{"compound": "Na3OI", "space_group": "Pm-3m", "system": "(310) surface", "method": "r2SCAN", "surface formation energy [J/m2]": 0.47}
{"compound": "CaCu2O2", "space_group": "I41/amd", "method": "HSE06", "calculated direct band gap [eV]": 2.68}
{"compound": "CsGd2CuTe4", "space_group": "C2/m", "method": "r2SCAN", "spin-spiral stabilization energy relative to the most stable collinear configuration [meV per magnetic atom]": 0.0, "deviation from collinearity of the nearest mutually rotated spins in the spin spiral [deg]": 0.00, "spin-spiral rotation angle per unit length [° per nm]": 0}
{"compound": "dimorphite (As4S3)", "system": "(201)-oriented surface", "method": "r2SCAN+D4", "surface formation energy [J/m2]": 0.15}
{"compound": "GdTiO3", "space_group": "Pnma", "method": "r2SCAN+DMFT at 600 K, paramagnetic", "DMFT instantaneous local magnetic moment [μB]": 1.306, "long-time μ_loc (DMFT) [μB]": 0.90}
{"compound": "SnVO2", "space_group": "R-3m", "method": "r2SCAN", "remark": "not an altermagnet", "current spin polarization along the optimal direction [%]": 0.00, "maximal altermagnetic spin-splitting energy [eV]": 0.00, "average altermagnetic (AM) splitting of opposite-spin bands [eV]": 0.000}
{"compound": "B20 RhSi", "space_group": "P213", "method": "r2SCAN", "cell volume per atom [Å3/atom]": 12.8, "lab value": "RhSi (P21/c): volume 13.04 Å³/atom (diffraction)"}
{"compound": "Nb3AlC2", "space_group": "P63/mmc", "method": "PBEsol", "magnetic moment [Bohr magnetons per atom]": 0.00}
{"compound": "Zr6ZnSn", "space_group": "Pm-3", "method": "r2SCAN", "bulk modulus B [GPa]": 102}
{"compound": "WC-type VN", "system": "along: 0 0 1", "method": "PBEsol", "peak tensile stress σ_max of the ideal crystal [GPa]": 130.6, "critical strain at the ideal tensile strength [%]": 32}
{"compound": "GaAlSb2", "space_group": "R3m", "method": "AFQMC on cohesion (with the RPA's size correction)", "auxiliary-field QMC cohesive energy E_coh [eV atom⁻¹]": 3.31, "relative correlation contribution to the cohesive energy [%]": 50}
{"compound": "CoAl2O4", "space_group": "Fd-3m", "method": "r2SCAN", "cell volume per atom [Å3/atom]": 9.5}
{"compound": "Y2Co3Al9", "space_group": "Cmcm", "system": "(001) surface, no spin", "method": "r2SCAN", "surface formation energy [J/m2]": 1.75}
{"compound": "Cu2GeTeS2", "space_group": "Imm2", "method": "AFQMC on cohesion (against r2SCAN)", "AFQMC correction to the cohesive energy [eV atom⁻¹]": -0.01}
{"compound": "Fe7Co4Ga", "space_group": "P-1", "method": "r2SCAN", "cell volume per atom [Å3/atom]": 11.7}
{"compound": "Pd15PtCd4", "space_group": "P4/mmm", "method": "r2SCAN", "remark": "the magnetic order is undecided", "magnetic moment [Bohr magnetons per atom]": 0.08}